Ba2SrTi3O9 (space group Amm2), -0.8% biaxial strain in the (001) plane
functional: DFT (PBEsol)
lattice parameter along the a axis: 3.904 Å
unit-cell parameter b: 5.562 Å
unit cell dimension c: 16.93 Å
calculated density: 5.873 g/cm^3
out-of-plane strain normal to (001): 0.495 %

Pt3CoSi4 (space group P2_1/m, #11)
functional: TPSS
electronic DOS in a window of about ±0.4 eV centered on the Fermi energy: 0.250 states/eV per atom

CaPbP (space group P-6m2)
functional: MACE-MPA-0 (machine-learned potential)
elastic stiffness c11: 41.39 GPa
elastic stiffness c12: 102.5 GPa
elastic stiffness c13: 27.35 GPa
elastic stiffness c33: 56.25 GPa
elastic stiffness c44: 7.90 GPa

manganese aluminate spinel
functional: DFT (r2SCAN)
remark: not the ground state
magnetic moment: 0.71 μB/atom

Cs6CdZnCl10 (space group I-42m)
functional: PET-OMat-S (machine-learned potential)
remark: without LO-TO splitting
maximum zone-center phonon frequency (no LO-TO splitting): 273 1/cm

Pb2CGe (space group Cm, #8), -1% (100) biaxial strain
functional: DFT (PBEsol)
remark: doubtful
electronic DOS in a window of about ±0.4 eV centered on the Fermi energy: 0.333 states/eV per atom
strain energy per atom: 1.227 meV/atom

MoWRu4Co2 (space group P-6m2), +1% biaxial strain in the (0001) plane
functional: PET-OMat-S (machine-learned potential)
strain energy per atom: 3.543 meV/atom
mean in-plane normal stress in the tension-positive convention: 4.091 GPa

Sc2GaAl3N6 (space group Cm, #8), ε_[100] = +0.5%, uniaxial
functional: DFT (PBEsol)
maximum distance from Sc to its first-shell neighbors: 2.249 Å
average transverse strain: -0.126 %

hexagonal hafnium diboride
functional: DFT (r2SCAN)
elastic stiffness c33: 467.0 GPa
elastic stiffness c44: 273.5 GPa
ν_VRH: 0.133
polycrystalline longitudinal sound velocity: 7.315 km/s
polycrystalline shear wave velocity: 4.759 km/s
Debye temperature Θ_D from the average sound velocity: 724.5 K
observed: Poisson's ratio 0.12 (AlB2 type), Debye temperature 499 K (calorimetric, low temperature, acoustic modes only convention, low-temperature heat capacity)

WMo3N4 (space group P2/m)
functional: LDA (VWN)
remark: doubtful: it includes the strain energy of another functional's geometry
energy relative to the P63mc ordering: 6.584 meV/atom

CaTi2SnO6 (space group P4/mmm, #123)
functional: DFT (PBEsol)
calculated density: 5.005 g/cm^3
nearest-neighbor distance averaged over all atoms: 2.095 Å
lattice parameter along the a axis: 5.478 Å
unit cell dimension c: 3.875 Å
average distance from the Ca site to its 12 nearest neighbors: 2.723 Å

GaAl5P3As3 (space group P3m1, #156), +2% (0001) biaxial strain
functional: DFT (r2SCAN)
static dielectric constant: 10.5

W2SO9 (space group Cmmm, #65)
functional: vdW-DF2
remark: doubtful
electronic DOS in a window of about ±0.4 eV centered on the Fermi energy: 0.156 states/eV per atom

SnSiSe2F2 (space group Pmn2_1, #31)
functional: rev-vdW-DF2
reciprocal of the direction-averaged inverse hole effective mass: 1.162 mₑ

BaCaZr2O6 (space group Fm-3m, #225)
functional: DFT (PBE)
calculated density: 5.148 g/cm^3
nearest-neighbor distance averaged over all atoms: 2.268 Å
lattice parameter along the a axis: 8.379 Å
average distance from the Zr site to its 6 nearest neighbors: 2.095 Å

SnGeO4 (space group I-4m2, #119), ε_[001] = +1.2%, uniaxial
functional: DFT (PBEsol)
theoretical min. direct gap: 1.382 eV

Hf2SSe3 (space group P3m1, #156)
functional: HSEsol
theoretical min. direct gap: 1.955 eV
observed: Hf2SSe3 (alloy, P-3m1): band gap 1.35 eV (300 K, optical absorption edge)

MnS (space group P63/mmc), at 15 GPa
functional: DFT (PBE)
magnetic moment: 0.00 μB/atom

CoFe (space group Cmmm)
functional: DFT (LDA)
electronic DOS in a window of about ±0.2 eV centered on the Fermi energy: 1.219 states/eV per atom
Fermi-surface average of v_F: 3.066 10⁵ m/s
spin polarisation of the electronic states near the Fermi level: -46.26 %
largest on-site spin moment: 2.333 Bohr magnetons
energy per atom referenced to the P2/c structure: -7.13 meV/atom
observed: CoFe (Pm-3m): ordered moment 2.9 μB (for Fe, ordered alloy, neutron diffraction and magnetometer)

lead diselenite (space group P2_1/c, #14)
functional: MACE-MPA-0 (machine-learned potential)
cell volume per atom: 17.8 Å3/atom
observed: volume 15.58 Å³/atom (295 K, diffraction)

CdRuPSb (space group R3m, #160), cell parameters taken from CdRuPAs
functional: DFT (r2SCAN)
theoretical band-gap energy: 0.00 eV

SnSiO4 (space group Cmmm, #65), cell parameters taken from TiSiO4
functional: BLYP
remark: without LO-TO splitting
maximum zone-center phonon frequency (no LO-TO splitting): 891 1/cm

KBiHf2O6 (space group P4/mmm, #123)
functional: HSE06@PBE
theoretical min. direct gap: 4.314 eV

germanium dioxide (space group I4/m, #87)
functional: HSE06@PBE
theoretical min. direct gap: 4.420 eV
observed: GeO2 (rutile, P42/mnm): band gap 4.68 eV

Ga5Al3Se6S2 (space group P3m1, #156), +1% (0001) biaxial strain
functional: PBE+D3(BJ)
out-of-plane strain normal to (0001): -0.576 %

TaSnS2 (space group P63/mmc), +2% biaxial strain in the (0001) plane
functional: DFT (PBEsol)
cell volume per atom: 21.0 Å3/atom
observed: unstrained TaSnS2 (P63/mmc): volume 20.49 Å³/atom (diffraction)

MnFe2CoNi8 (space group Pmm2, #25), ε_[010] = -2.4%, uniaxial
functional: RPBE
magnetic moment: 1.32 μB/atom

Ti2PSn (space group P6_3/mmc, #194), cell parameters taken from Ti2BSn
functional: DFT (PBE)
theoretical band-gap energy: 0.00 eV

BiSbSe2I2 (space group Pmn2_1, #31), -1.5% (010) biaxial strain
functional: PBE+D3
theoretical min. direct gap: 1.400 eV

Ga2TeSe (space group P3m1, #156)
functional: HSE06@PBE
theoretical band-gap energy: 0.97 eV
observed: GaTe0.5Se0.5 (alloy, monoclinic, C2/m): band gap 1.8 eV (nanostructure, photoluminescence)

Ca3O2Se (space group P-3m1)
functional: SevenNet-0 (machine-learned potential)
elastic stiffness c44: 47.81 GPa
ν_VRH: 0.263
polycrystalline longitudinal sound velocity: 5.724 km/s
polycrystalline shear wave velocity: 3.246 km/s
Debye temperature Θ_D from the average sound velocity: 411.1 K

Au3Mg (space group Pm-3m, #221)
functional: WC
cell volume per atom: 17.2 Å3/atom
observed: Au3Mg (Cmcm): volume 16.92 Å³/atom (diffraction)